Compound & Symmetry & Case & Theory & Remark & Result & lab value \\
\hline
orthorhombic Al$_6$AsSb$_5$ & Pmm2, orthorhombic & - & PET-MAD-S 1.6 (machine-learned potential) & - & bulk modulus 53 GPa & - \\
cubic Pt$_6$CuSb & Fm$\bar{3}$m, cubic & - & SG4 & - & Poisson's ratio (Hill average) 0.373; longitudinal speed of sound in a polycrystal 4.260 km/s; transverse speed of sound in a polycrystal 1.914 km/s; elastic Debye temperature 259.6 K & - \\
cubic CrSnO$_4$ & P2$_1$3, cubic & - & r²SCAN+rVV10 & - & calculated smallest direct gap 1.832 eV & - \\
orthorhombic HfSiGe$_2$O$_8$ & Pmmm, orthorhombic & - & GW (G0W0 from PBEsol) & - & calculated smallest direct gap 3.535 eV & - \\
Al3PAs2 & P3m1 & +2% uniaxial strain along [1-100] & r2SCAN & without LO-TO splitting & highest zone-center phonon 433 cm⁻¹ & - \\
tetragonal indium phosphate & I$\bar{4}$, tetragonal & - & SevenNet-0+D3(BJ) (machine-learned potential) & - & formation energy -2.0 eV per atom & - \\
orthorhombic Ta$_5$Si & Cmmm, orthorhombic & - & HSE06 & - & volume 17 Å³ per atom & - \\
tetragonal silver zinc phosphate & I$\bar{4}$, tetragonal & -0.8% biaxial strain in the (001) plane & r2SCAN & - & volume 14 Å³ per atom & unstrained AgZnPO4 (P21/c): volume = 14.08 Å³/atom (296 K, diffraction) \\
GeSi4 & I-4m2 & - & HISS & - & calculated smallest direct gap 1.315 eV & - \\
tetragonal CsAgC$_2$ & P4$_2$/mmc, tetragonal & - & PBEsol & without LO-TO splitting & highest zone-center phonon 1983 cm⁻¹ & highest zone-centre phonon = 1965 cm⁻¹ (powder, Raman) \\
trigonal CsScGeBr$_6$ & P312, trigonal & +3% shear strain between [11-20] and [0001] & r2SCAN & - & calculated smallest direct gap 3.046 eV & - \\
monoclinic nickel tungstate & - & -3% biaxial strain in the (100) plane & r2SCAN & not the ground state; without LO-TO splitting & highest zone-center phonon 885 cm⁻¹ & unstrained NiWO4 (P2/c): highest zone-centre phonon = 887 cm⁻¹ (powder, Raman scattering) \\
orthorhombic NbVFe & Imma, orthorhombic & on the lattice of NbMnFe & revTPSS & - & density of states within about 0.2 eV of the Fermi level 1.219 states/eV per atom & - \\
Co3Ag2Cu & C2/m & - & PBEsol & - & density of states within about 0.2 eV of the Fermi level 0.841 states/eV per atom; spin polarisation near the Fermi level -61.35 %; shear modulus (Hill average) 61.24 GPa; Young's modulus (Hill average) 163.1 GPa; largest spin moment on one atom 1.713 μB; Poisson's ratio (Hill average) 0.332 & - \\
orthorhombic Ga$_3$B$_2$As$_4$Sb & Imm2, orthorhombic & - & PBEsol & - & density of states within about 0.2 eV of the Fermi level 0.059 states/eV per atom; shear modulus (Hill average) 50.51 GPa; Young's modulus (Hill average) 126.2 GPa; Poisson's ratio (Hill average) 0.250; Vickers hardness (empirical estimate) 7.628 GPa; longitudinal speed of sound in a polycrystal 5.239 km/s & - \\
tetragonal Ti$_2$WNbC$_4$ & P4mm, tetragonal & - & PET-MAD-S 1.6 (machine-learned potential) & - & volume 11 Å³ per atom & - \\